Calculated properties

Experiment gives unstrained BP (F-43m) a band gap of 2.0 eV (298 K). Calculations on zinc-blende BP (F-43m) (+2.4% uniaxial strain along [001]) with PBE0@PBE yield a computed band gap of 2.39 eV. Calculations on NaNCO (#160) (under 7.5 GPa) with HSE06@PBE yield a computed band gap of 6.16 eV. Calculations on InGaAlN3 (P3m1) (-2.4% biaxial strain in the (0001) plane) with GW (G₀W₀@PBE) yield a computed band gap of 1.59 eV. As measured, unstrained CdS (sphalerite, F-43m) has a band gap of 2.4 eV. With WC, we obtain for zinc-blende CdS (F-43m) (-1.2% biaxial strain in the (001) plane) a computed band gap of 0.95 eV. With LAK, we obtain for scheelite-type NaO4I a computed band gap of 2.72 eV. Calculations on Sc2GaAlN4 (#160) with LDA yield a computed band gap of 0.62 eV. As measured, Ga2AlN3 (alloy, P63mc) has a band gap of 4.09 eV (film, photoluminescence peak). With PBE+D3, we obtain for Ga2AlN3 (P3m1) a computed band gap of 2.32 eV. When Ga0.25Al0.75As (alloy, F-43m) is measured, the band gap is 2.0 eV (300 K, indirect, Schottky barrier photoresponse). With HSE06+D3(BJ), we obtain for GaAl3As4 (#215) a computed band gap of 1.92 eV. With PBE, we obtain for VNb2C (#194) (remark: not the ground state) a computed band gap of 0.00 eV. Calculations on BeZnS2 (#156) (under biaxial strain of -1.5% in the (0001) plane) with GW (G₀W₀@PBE) yield a computed band gap of 4.22 eV. With PBEsol, we obtain for Al2BAs3 (I-4m2) (-1.5% biaxial strain in the (110) plane) a computed band gap of 0.55 eV. In experiments on InAs (zinc blende, F-43m) at ambient pressure, the band gap is 0.42 eV. Calculations on zincblende indium arsenide (#216) (under 3 GPa) with LDA yield a computed band gap of 0.00 eV. Calculations on Nb2Mo (P-3m1) with PBE yield a computed band gap of 0.00 eV. With HSE06@PBE, we obtain for Al3InP4 (#215) a computed band gap of 2.40 eV. With BLYP, we obtain for PbZnS2 (P-4m2) a computed band gap of 0.89 eV. Experiment gives unstrained BaS (NaCl structure, Fm-3m) a band gap of 3.81 eV (2 K, indirect, X-Gamma). With PBE0, we obtain for rocksalt barium sulfide (#225) (under biaxial strain of -0.75% in the (111) plane) a computed band gap of 3.87 eV.